Relaxed structures from a DFT study of interstitial Ar in LaAlO3 (R-3c)

They can include metastable forms and reference structures, such as a clean host or a free molecule. Learned potentials proposed many of the starting structures, and made any amorphous part.

A periodic cell (Al16ArLa16O48, charge +1, net moment 1 μB), relaxed in HSE06:
81
Lattice="-5.3688 3.0997 8.7405 -5.3688 -3.0997 -8.7405 0 -6.1993 8.7405" pbc="T T T"
La -5.299 -3.14 -5.545
Al -5.35 -6.181 -4.339
O -5.383 -2.071 -3.548
O -5.154 -4.622 -3.262
O -7.162 -2.552 -3.061
Ar -3.339 -2.46 -2.808
Al -5.579 -3.186 -2.073
La -5.342 -6.173 -1.063
O -6.782 -4.128 -1.148
La -8.1 -1.541 -1.054
O -5.591 -1.654 -0.965
O -4.188 -3.885 -0.895
La -2.496 -1.337 -0.669
Al -8.051 -4.662 0.022
Al -2.67 -4.593 -0.038
Al -5.356 -0.01 -0.007
O -7.892 -3.033 1.028
O -5.168 -7.693 1.059
O -6.648 -5.464 1.08
La -5.359 -3.117 1.104
O -2.474 -3.03 1.099
O -9.34 -0.772 1.071
O -3.986 -0.798 1.098
O -3.893 -5.344 1.24
O -6.658 -0.605 1.233
O -1.3 -0.619 1.245
Al -5.304 -6.212 2.22
Al -8.004 -1.517 2.189
Al -2.662 -1.533 2.299
O -6.74 -7.077 3.191
La -2.639 -4.613 3.25
O -9.375 -2.416 3.19
O -4.014 -2.435 3.199
La -8.008 -4.695 3.264
O -5.462 -4.684 3.328
O -6.7 -2.323 3.315
La -5.311 0.012 3.258
O -3.968 -6.936 3.353
O -1.335 -2.263 3.382
O -8.15 -0.008 3.374
O -2.839 -0.028 3.366
Al -5.308 -3.099 4.345
Al -2.721 1.545 4.402
O -6.44 0.919 5.162
O -2.443 -6.137 5.329
O -7.888 -6.158 5.409
O -9.308 -3.925 5.383
O -3.954 -3.902 5.411
La -7.946 -1.852 5.38
O -5.239 -1.522 5.406
La -5.362 -6.025 5.469
O -6.628 -3.817 5.549
La -2.736 -1.631 5.496
O -1.273 -3.746 5.625
O -4.059 0.963 5.614
Al -5.395 0.047 6.521
Al -8.032 -4.689 6.563
Al -2.642 -4.67 6.561
O -6.827 -0.771 7.43
O -4.004 -5.625 7.509
O -9.386 -5.511 7.557
O -6.704 -5.377 7.697
O -1.333 -5.379 7.75
O -8.157 -3.117 7.654
La -5.34 -3.063 7.662
O -4.102 -0.767 7.726
O -2.872 -3.189 7.752
O -5.479 1.539 7.765
Al -10.659 -6.144 8.764
La -8.014 -4.608 9.75
O -5.13 -4.563 9.701
O -6.566 -2.257 9.653
La -2.654 -4.569 9.895
La -5.293 -0.015 9.864
O -3.931 -2.184 9.985
Al -5.313 -3.056 10.871
O -6.702 -3.89 11.678
O -4.046 -3.825 12.065
O -5.502 -1.554 12.056
Al -7.808 -4.5 12.871
La -5.311 -3.083 14.202

A periodic cell (Al16ArLa16O48), relaxed in HSE06:
81
Lattice="-5.3688 3.0997 8.7405 -5.3688 -3.0997 -8.7405 0 -6.1993 8.7405" pbc="T T T"
La -5.359 -3.069 -5.428
Al -8.053 -1.556 -4.336
O -4.347 -2.075 -3.503
O -5.145 -4.666 -3.271
O -6.784 -2.472 -3.334
Al -5.425 -3.087 -2.193
Ar -2.721 -3.049 -2.152
O -6.791 -3.928 -1.219
La -5.357 -6.129 -1.095
La -8.036 -1.554 -1.114
O -5.489 -1.501 -1.113
O -4.353 -3.958 -0.783
La -2.67 -1.003 -0.728
Al -2.686 -4.659 0.029
Al -8.055 -4.602 -0.041
O -6.707 -5.52 1.004
O -9.409 -0.89 0.994
O -5.161 -7.738 1.124
O -7.873 -3.106 1.093
La -5.362 -3.091 1.101
O -2.528 -3.042 1.069
O -4.074 -0.792 1.106
O -6.734 -0.665 1.133
O -3.965 -5.364 1.205
O -1.357 -0.595 1.2
Al -8.058 -1.535 2.109
Al -5.322 -6.183 2.181
Al -2.68 -1.529 2.257
O -6.708 -7.042 3.216
La -8.039 -4.73 3.2
La -2.677 -4.66 3.25
O -5.532 -4.635 3.236
O -9.371 -2.448 3.181
O -4.001 -2.416 3.216
O -3.971 -6.789 3.312
O -6.667 -2.252 3.276
O -8.208 -0.002 3.261
La -5.375 0.023 3.258
O -2.865 0.031 3.289
O -1.328 -2.186 3.359
Al -2.688 -7.71 4.335
Al -5.3 -3.12 4.344
Al -0.039 -3.115 4.344
La -8.052 -2.005 5.124
O -6.424 0.833 5.154
O -9.36 -4.019 5.317
La -5.355 -6.185 5.443
O -3.998 -3.989 5.353
O -7.869 -6.217 5.484
O -6.671 -3.855 5.483
O -1.317 -3.781 5.531
O -5.209 -1.569 5.469
La -2.698 -1.509 5.476
O -2.525 -6.227 5.561
O -3.969 0.887 5.582
Al -2.68 -4.561 6.533
Al -8.058 -4.695 6.567
Al -5.328 0.017 6.553
O -9.42 -5.492 7.562
O -4.069 -5.382 7.63
O -8.211 -3.054 7.568
O -2.868 -3.031 7.604
O -5.607 1.607 7.634
O -6.739 -5.291 7.74
La -5.379 -3.086 7.656
O -3.968 -0.578 7.712
O -1.369 -5.22 7.796
O -6.411 -1.009 7.819
Al -10.685 -6.143 8.761
Al -5.436 -6.144 8.759
O -6.755 -2.451 9.8
La -5.381 -0.001 9.779
La -8.048 -4.599 9.858
O -5.23 -4.625 9.87
La -2.703 -4.51 9.919
O -4.023 -2.23 9.882
Al -5.409 -3.075 10.927
O -6.757 -3.888 11.925
O -5.55 -1.521 11.98
O -4.023 -3.747 12.091
La -5.386 -3.147 14.194

A periodic cell (Al16ArLa16O48, charge +2), relaxed in DD-RSH-CAM with forces of up to 0.16 eV/Å left:
81
Lattice="-5.3688 3.0997 8.7405 -5.3688 -3.0997 -8.7405 0 -6.1993 8.7405" pbc="T T T"
La -5.265 -3.123 -5.597
Al -5.332 -6.157 -4.32
O -5.792 -2.255 -3.389
O -5.102 -4.652 -3.168
O -7.157 -2.389 -3.202
Ar -3.567 -2.321 -2.932
Al -5.452 -3.315 -1.895
O -6.847 -4.072 -1.2
La -5.336 -6.242 -1.053
O -5.564 -1.711 -0.953
La -8.091 -1.553 -1.043
O -4.147 -3.911 -0.83
La -2.457 -1.416 -0.701
Al -8.04 -4.674 0.025
Al -5.334 -0.043 -0.023
O -6.587 -5.447 1.031
O -9.3 -0.76 1.044
O -5.172 -7.725 1.09
O -7.9 -3.051 1.052
O -2.468 -3.052 1.141
O -3.945 -0.801 1.062
La -5.349 -3.097 1.181
O -6.618 -0.658 1.232
O -1.247 -0.679 1.237
O -3.832 -5.411 1.284
Al -5.296 -6.211 2.219
Al -7.993 -1.513 2.193
Al -2.648 -1.519 2.292
O -6.757 -7.04 3.193
O -4.031 -2.381 3.215
O -9.396 -2.339 3.198
La -8.022 -4.654 3.268
O -5.441 -4.668 3.32
La -2.613 -4.585 3.271
O -6.714 -2.323 3.342
O -8.121 0.028 3.331
La -5.317 0.008 3.253
O -2.841 0.019 3.299
O -1.351 -2.217 3.447
O -4.052 -6.998 3.454
Al -5.311 -3.09 4.363
O -6.496 0.909 5.196
O -2.421 -6.119 5.307
O -7.935 -6.132 5.382
La -5.385 -6.016 5.434
O -9.281 -3.898 5.368
O -3.94 -3.893 5.399
La -7.924 -1.794 5.429
O -5.259 -1.526 5.429
La -2.744 -1.611 5.49
O -6.607 -3.829 5.556
O -1.244 -3.764 5.633
O -4.024 0.894 5.588
Al -8.029 -4.681 6.546
Al -5.389 0.047 6.523
Al -2.636 -4.683 6.552
O -6.872 -0.7 7.431
O -4.019 -5.644 7.466
O -9.403 -5.466 7.552
O -8.119 -3.115 7.65
O -6.721 -5.443 7.679
O -2.843 -3.196 7.737
La -5.312 -3.081 7.658
O -4.122 -0.785 7.748
O -5.435 1.554 7.727
O -1.341 -5.4 7.761
Al -8.01 -1.521 8.742
Al -10.65 -6.16 8.755
O -6.513 -2.241 9.62
La -7.981 -4.628 9.723
O -5.146 -4.589 9.695
La -2.652 -4.594 9.868
La -5.271 -0.025 9.863
O -3.889 -2.234 9.987
Al -5.315 -3.047 10.854
O -6.732 -3.833 11.659
O -5.477 -1.509 12.028
O -4.112 -3.82 12.064
Al -7.786 -4.48 12.852
Al -2.794 -4.587 13.052
La -5.31 -3.066 14.209

A periodic cell (Al16ArLa16O48, charge +1, net moment 1 μB), relaxed in DD-RSH-CAM:
81
Lattice="-5.3688 3.0997 8.7405 -5.3688 -3.0997 -8.7405 0 -6.1993 8.7405" pbc="T T T"
La -5.298 -3.142 -5.545
Al -5.353 -6.179 -4.338
O -5.379 -2.083 -3.532
O -5.172 -4.63 -3.253
O -7.159 -2.545 -3.063
Ar -3.333 -2.466 -2.814
Al -5.583 -3.188 -2.068
La -5.345 -6.173 -1.064
O -6.785 -4.115 -1.138
La -8.103 -1.545 -1.056
O -5.585 -1.657 -0.96
O -4.188 -3.895 -0.898
La -2.497 -1.338 -0.666
Al -8.05 -4.662 0.022
Al -2.669 -4.594 -0.039
Al -5.358 -0.011 -0.006
O -7.905 -3.036 1.034
O -5.175 -7.695 1.062
O -6.647 -5.459 1.084
La -5.357 -3.113 1.102
O -2.484 -3.029 1.1
O -9.336 -0.762 1.071
O -3.981 -0.788 1.099
O -3.892 -5.35 1.234
O -6.656 -0.616 1.229
O -1.297 -0.624 1.244
Al -5.301 -6.211 2.219
Al -8.004 -1.516 2.188
Al -2.662 -1.533 2.301
O -6.739 -7.071 3.198
La -2.639 -4.612 3.247
O -9.378 -2.401 3.197
O -4.016 -2.426 3.203
O -3.965 -6.943 3.348
La -8.011 -4.7 3.263
O -5.452 -4.685 3.328
O -6.703 -2.332 3.316
La -5.313 0.008 3.259
O -1.341 -2.269 3.381
O -8.137 0.001 3.362
O -2.833 -0.028 3.365
Al -5.306 -3.1 4.343
Al -2.725 1.541 4.406
O -6.439 0.928 5.16
O -2.448 -6.135 5.326
O -7.9 -6.159 5.412
O -9.306 -3.918 5.386
O -3.953 -3.898 5.411
La -7.945 -1.858 5.379
O -5.247 -1.525 5.407
La -5.363 -6.024 5.468
O -6.628 -3.824 5.544
La -2.733 -1.625 5.497
O -1.274 -3.754 5.619
O -4.063 0.955 5.608
Al -5.395 0.049 6.518
Al -8.034 -4.692 6.564
Al -2.642 -4.668 6.56
O -6.823 -0.766 7.435
O -4.007 -5.617 7.511
O -9.387 -5.503 7.561
O -6.709 -5.387 7.695
O -1.336 -5.385 7.749
O -2.862 -3.185 7.747
O -8.147 -3.119 7.652
La -5.338 -3.066 7.663
O -4.103 -0.772 7.724
O -5.473 1.544 7.762
Al -10.658 -6.141 8.764
O -5.142 -4.564 9.703
O -6.564 -2.25 9.654
La -8.011 -4.606 9.75
La -2.653 -4.566 9.897
La -5.292 -0.012 9.864
O -3.931 -2.194 9.978
Al -5.313 -3.056 10.87
O -6.7 -3.876 11.684
O -4.045 -3.832 12.06
O -5.489 -1.548 12.051
Al -7.803 -4.495 12.867
La -5.309 -3.083 14.202

A periodic cell (Al16ArLa16O48), relaxed in DD-RSH-CAM:
81
Lattice="-5.3688 3.0997 8.7405 -5.3688 -3.0997 -8.7405 0 -6.1993 8.7405" pbc="T T T"
La -5.357 -3.069 -5.426
Al -8.054 -1.558 -4.333
O -4.344 -2.082 -3.505
O -5.162 -4.668 -3.27
O -6.783 -2.464 -3.332
Al -5.431 -3.088 -2.193
Ar -2.72 -3.05 -2.153
O -6.794 -3.918 -1.215
La -5.356 -6.129 -1.096
La -8.038 -1.554 -1.115
O -5.485 -1.501 -1.113
O -4.355 -3.965 -0.785
La -2.667 -1.001 -0.728
Al -2.686 -4.663 0.034
Al -8.055 -4.6 -0.044
O -6.705 -5.513 1.007
O -9.404 -0.882 0.997
O -5.17 -7.739 1.125
O -7.883 -3.105 1.092
La -5.36 -3.091 1.098
O -2.538 -3.047 1.075
O -4.069 -0.787 1.105
O -6.729 -0.674 1.131
O -3.963 -5.374 1.202
O -1.354 -0.606 1.197
Al -8.058 -1.534 2.106
Al -5.319 -6.182 2.181
Al -2.68 -1.53 2.26
O -6.711 -7.034 3.219
La -8.039 -4.732 3.199
La -2.678 -4.659 3.25
O -5.519 -4.634 3.235
O -9.375 -2.438 3.183
O -4.006 -2.406 3.219
O -3.973 -6.795 3.308
O -6.67 -2.258 3.275
O -8.197 0.001 3.257
La -5.377 0.023 3.261
O -2.855 0.031 3.289
O -1.333 -2.193 3.358
Al -2.688 -7.707 4.329
Al -5.299 -3.121 4.344
Al -0.044 -3.116 4.343
La -8.057 -2.011 5.121
O -6.42 0.843 5.157
O -9.36 -4.012 5.321
La -5.354 -6.19 5.444
O -3.998 -3.981 5.357
O -7.879 -6.219 5.487
O -6.671 -3.859 5.48
O -1.317 -3.789 5.527
O -5.216 -1.568 5.469
La -2.697 -1.509 5.476
O -2.534 -6.222 5.555
O -3.966 0.876 5.577
Al -2.681 -4.558 6.531
Al -8.057 -4.698 6.569
Al -5.323 0.017 6.553
O -9.42 -5.483 7.568
O -4.069 -5.379 7.633
O -8.2 -3.057 7.572
O -2.858 -3.029 7.601
O -5.59 1.609 7.634
O -6.738 -5.297 7.737
La -5.38 -3.082 7.655
O -3.969 -0.586 7.708
O -1.37 -5.227 7.792
O -6.412 -1.001 7.824
Al -10.68 -6.141 8.763
Al -5.438 -6.144 8.759
O -6.754 -2.446 9.803
La -5.383 -0.001 9.777
La -8.048 -4.6 9.858
O -5.241 -4.626 9.871
La -2.704 -4.507 9.919
O -4.021 -2.237 9.88
Al -5.413 -3.075 10.927
O -6.759 -3.88 11.927
O -5.542 -1.52 11.979
O -4.025 -3.754 12.088
La -5.386 -3.148 14.195
